Q: What does PBE0 give for YInAlN3 in P4mm (remark: doubtful: the step to a band edge, which was taken from another method's bands, may not hold here)?
A: The calculated smallest direct gap is 2.016 eV.

Task: estimate the PBEsol result for the hafnium zirconium tantalum oxide Hf2ZrTaO8 in Pmm2, orthorhombic (+1% biaxial strain parallel to (001)) (remark: doubtful).
Answer: density of states within about 0.4 eV of the Fermi level 0.289 states/eV per atom

Q: What does r2SCAN give for the platinum nickel germanide PtNi3Ge4 in Pm, monoclinic?
A: The density of states at the Fermi level is 0.334 states/eV per atom.

Q: What does GFN1-xTB (tight binding) give for ZrGeSi4N8 in I-4, tetragonal?
A: The volume is 11.2 Å³/atom.

Q: What does r2SCAN give for Pb4C3Ge in P-4m2, tetragonal ((001)-plane biaxial strain: +3%, cell clamped out of plane) (remark: doubtful)?
A: The density of states within about 0.2 eV of the Fermi level is 0.176 states/eV per atom.

Q: What does PBE0@PBE give for 4H-zinc sulfide in P63mc, hexagonal?
A: The calculated band gap is 4.22 eV.
Measurements on ZnS (P63mc) find a band gap of 3.85 eV (4H).

Task: estimate the WC result for cubic strontium titanate.
Answer: formation energy -3.43 eV/atom
Experimentally, SrTiO3 (Pm-3m) has a formation enthalpy of -398.9 kcal/mol.

Task: estimate the CHGNet 0.3.0 (machine-learned potential) result for the hafnium vanadium oxide HfVO4 in Cmmm, orthorhombic ((001)-plane biaxial strain: +3%, cell clamped out of plane).
Answer: energy relative to the unstrained cell 27.04 meV/atom and mean in-plane stress, positive in tension 11.88 GPa

Task: estimate the PET-OMat-S (machine-learned potential) result for Ni2Zn2SbAs in P4mm, tetragonal ([001] axis strained uniaxially by -1%).
Answer: lowest optical phonon at the zone centre (negative if imaginary) 83.17 cm⁻¹

Task: estimate the PET-MAD-S 1.6 (machine-learned potential) result for Zr2Nb6C3N5 in P3m1, trigonal (-1.5% biaxial strain parallel to (0001)).
Answer: energy relative to the unstrained cell 6.630 meV/atom and mean in-plane stress, positive in tension -5.970 GPa

Q: What does rVV10 give for the indium aluminum phosphide InAl2P3 in P3m1, trigonal?
A: The density is 3.594 g/cm³, the mean distance to the nearest neighbour is 2.566 Å, the lattice constant a is 3.592 Å, the lattice constant c is 10.82 Å and the mean distance from the P site to its first shell of neighbours is 3.036 Å.

Q: What does PBEsol give for w-indium nitride (remark: without LO-TO splitting)?
A: The highest zone-center phonon frequency is 561 cm-1.
When InN (F-43m) is measured, the highest zone-centre phonon is 457 cm⁻¹ (film, Raman scattering).